Simulation summary

Crystal & Symmetry & Case & Method & Result & experiment \\
\hline
B2 ruthenium monoaluminide & No. 221 & -2% biaxial strain in the (001) plane & PBEsol & density ρ 8.236 g/cm^3; average nearest-neighbor distance ⟨dNN⟩ 2.560 Å; shortest Al nearest-neighbour distance 2.560 Å; distance from aluminum to the furthest atom in its first coordination sphere 2.560 Å; (001) out-of-plane strain 1.987 % & unstrained RuAl (B2, Pm-3m): density 7.95 g/cm³ \\
zinc-blende InP & F-43m & -2% biaxial strain in the (110) plane & MACE-MPA-0 (machine-learned potential) & cell volume per atom 26.1 Å^3/atom & unstrained InP (F-43m): volume 25.41 Å³/atom (diffraction) \\
brucite (MgH2O2) & - & - & PBE+D3(BJ) & a-axis length 3.153 Å; lattice parameter c 4.584 Å; density ρ 2.454 g/cm^3; average nearest-neighbor distance ⟨dNN⟩ 1.191 Å & a = 3.13, c = 4.74 Å (brucite), density 2360 kg/m³ (brucite, 288 K) \\
TaAl & No. 123 & - & r2SCAN & cell volume per atom 16.6 Å^3/atom & - \\
cubic zinc monosulfide & - & +4.5% shear strain between [001] and [110] & PBEsol & Voigt–Reuss–Hill shear modulus 34.48 GPa; Young's modulus (Voigt–Reuss–Hill average) 90.38 GPa; strain energy per atom 5.875 meV per atom; shear stress τ 2.175 GPa; Poisson's ratio (Voigt–Reuss–Hill average) 0.311 & unstrained ZnS (sphalerite, F-43m): shear modulus 31.5 GPa (298 K), Poisson's ratio 0.29 (CVD material); unstrained ZnS (zincblende, F-43m): Young's modulus 75 GPa \\
wurtzite gallium mononitride & - & at 6 GPa & r2SCAN & cell volume per atom 11.1 Å^3/atom & GaN (P63mc) at ambient pressure: volume 11.52 Å³/atom (diffraction) \\
MgZnO2 & P3m1 & +4.5% uniaxial strain along [0001] & r2SCAN & cell volume per atom 12.0 Å^3/atom & - \\
rhombohedral KNbO3 & R3m & -2.25% biaxial strain in the (0001) plane, other dimensions held & GW (G0W0 from PBE) & calculated band-gap energy 3.13 eV & - \\
CsAu & Pm-3m & -1.2% biaxial strain in the (110) plane & WC & reciprocal of the direction-averaged inverse hole effective mass 0.103 m_0 & - \\
akimotoite (magnesium metasilicate) & No. 148 & at 9 GPa & PBEsol & bulk modulus B0 242 GPa & MgSiO3 (ilmenite, R-3) at ambient pressure: bulk modulus 212 GPa (Brillouin scattering) \\
cooperite (platinous sulfide) & - & -2.25% uniaxial strain along [001] & PET-OMat-S (machine-learned potential) & cell volume per atom 19.0 Å^3/atom & unstrained PtS (P42/mmc): volume 18.36 Å³/atom (diffraction) \\
3C-carborundum & No. 216 & +2% uniaxial strain along [001] & PBEsol & bulk modulus B0 213 GPa & unstrained SiC (β (cubic), F-43m): bulk modulus 224 GPa \\